CsTa3O6(SeO3)2 (P-3m1), on the r2SCAN structure by r²SCANh -> calculated smallest direct band-gap energy E$_{g}$,dir 3.99 eV
L12 FePd$_{3}$ by PBE+D3 -> cell length a 3.843 Å [observed: a = 3.851 Å (cP4, L1_2 type)]
Sr(OH)2 (Pnma) by hybrid DFT (HSE06) -> calculated smallest direct band-gap energy E$_{g}$,dir 5.99 eV
D022 niobium trialuminide by rVV10 -> average volume per atom 16.1 Å^3/atom
cubic disodium molybdate by PBE+U -> optical dielectric constant 2.87
hcp hafnium metal (No. 194) by B3LYP -> isotropic modulus of rigidity 66.9 GPa, polycrystalline elastic modulus E 167 GPa, isotropic Poisson's ratio 0.245, single-crystal elastic constant C11 197 GPa, single-crystal elastic constant C12 64.3 GPa, single-crystal elastic constant C13 64.6 GPa [observed: shear modulus = 56 GPa (293 K), Young's modulus = 138 GPa (hcp, 294 K), Poisson's ratio = 0.29 (298 K), C11 = 181.1 GPa (single crystal, 300 K), C12 = 77.2 GPa (α, hcp, single crystal, 298 K, adiabatic), C13 = 66.1 GPa (single crystal, 300 K)]
BaPd(IO$_{3}$)$_{4}$ (No. 1), structure from r2SCAN relaxation by DD-r²SCANH with spin-orbit coupling -> calculated smallest direct band-gap energy E$_{g}$,dir 4.95 eV [observed: band gap = 1.97 eV (UV-vis diffuse reflectance)]
C-type scandium sesquioxide, structure from r2SCAN relaxation by G0W0 and the Bethe-Salpeter equation, for the lowest exciton, which may be dark or indirect -> calculated E$_{g}$^opt 5.97 eV [observed: band gap = 6.0 eV (cubic)]
Ba3Er2P4S16 (Pbcn), on the r2SCAN structure by CAM-B3LYP (remark: 4f levels left out) -> calculated smallest direct band-gap energy E$_{g}$,dir 6.36 eV
Fe$_{2}$TiO$_{4}$ (ferrous orthotitanate) (No. 74) by optB86b-vdW -> μ$_{spin}$(Fe) 3.15 μ_B [observed: Fe2TiO4 (phase not stated): ordered moment = 4.2 μB (for Fe, 4.2 K)]
cubic thallium manganese trichloride by r²SCAN0 -> single-crystal elastic constant C33 69.2 GPa, single-crystal elastic constant C44 17.7 GPa, single-crystal elastic constant C66 17.7 GPa
stibnite diantimony trisulfide by r²SCAN+D3 -> single-crystal elastic constant C33 44.9 GPa, single-crystal elastic constant C44 32.2 GPa, single-crystal elastic constant C66 8.8 GPa